formula; space group; system; expt.; method; remark; cell volume per atom [Å^3/atom]
Ga1 In2 N2 Sb1; P3m1, No. 156; -; -; GGA-PBEsol; -; 18.4
Lu3Ni7B2; P63/mmc; -; -; GGA-PBE; -; 12.8
bismuth scandate (BiScO₃); Pm-3m, No. 221; -; BiScO3 (C2): volume 13.73 Å³/atom (diffraction); MACE-MPA-0 (machine-learned potential); -; 13.6
Ba1 O6 Ru2 Sr1; P4/mmm, No. 123; under biaxial strain of -1% in the (001) plane; -; MACE-MPA-0 (machine-learned potential); -; 12.9
magnesium diselenite (MgSe₂O₅); C2/c, No. 15; [001] axis strained uniaxially by +1.2%; -; GGA-PBEsol; -; 13.3
NiAs-type AlAs; P63/mmc; -; AlAs (F-43m): volume 22.67 Å³/atom (diffraction); GGA-PBEsol; -; 18.1
double perovskite tricalcium tungstate; -; under biaxial strain of +0.8% in the (001) plane; unstrained Ca3WO6 (P21/c): volume 12.91 Å³/atom (diffraction); GGA-PBE; -; 13.4
HfTi3Ge2Si6; P2; +0.75% biaxial strain in the (001) plane; -; MACE-MPA-0 (machine-learned potential); -; 15.3
ZnSiPSb; Pmm2; -; -; GGA-PBEsol; -; 22.6
In2AlGaO6; Cm; -; -; GGA-PBEsol; -; 11.4
Ag8 Au1 In2 Sb1; Amm2, No. 38; -; -; GGA-PBEsol; -; 18.3
N3 W2 Zr1; I4/mmm, No. 139; -; -; r²SCAN; -; 10.7
orthorhombic BaCl2; Pnma; -; volume 29.24 Å³/atom (diffraction); MACE-MPA-0+D3(BJ) (machine-learned potential); -; 29.5
parascandolaite (potassium magnesium trifluoride); -; -; volume 12.67 Å³/atom (diffraction); PBE+D3(BJ); -; 13.0
Co2 Ru2 Ta1 Ti1; Imm2, No. 44; under biaxial strain of -4.5% in the (010) plane; -; SevenNet-l3i5 (machine-learned potential); -; 13.4
Li2HOI; Pnma; -; volume 19.12 Å³/atom (diffraction); SevenNet-l3i5 (machine-learned potential); -; 19.8
manganese(II) selenide (MnSe); Fm-3m, No. 225; pressure: 3 GPa; MnSe (P63mc) at ambient pressure: volume 24.70 Å³/atom (diffraction); GGA-PBEsol; -; 17.3
La2Zr2O7; Fd-3m; -; volume 14.26 Å³/atom (diffraction); PET-OMAD-S+D3(BJ) (machine-learned potential); -; 14.1
Fe6 Ni1 Pt1; P4/mmm, No. 123; under biaxial strain of +2% in the (001) plane; -; PET-OMat-S (machine-learned potential); doubtful: it relaxed to a cell whose proportions differ from the given one's by over 8%; 12.3
Pb3HfTi2O9; Cmmm; at 8 GPa; -; PET-MAD-S 1.6 (machine-learned potential); -; 12.3
Ir1 Ni3 Ti4; P4/mmm, No. 123; -; -; GGA-PBEsol; -; 13.5
K1 N2 O8 Sb1; R-3, No. 148; under biaxial strain of +3% in the (0001) plane; -; PET-OMat-S (machine-learned potential); -; 12.6
cubic perovskite SZO; -; -; SrZrO3 (Pnma): volume 13.79 Å³/atom (diffraction); PET-OMAD-S (machine-learned potential); -; 14.1
Mg2SnSiO6; R3; +1.5% biaxial strain in the (10-10) plane; -; GGA-PBE; -; 10.5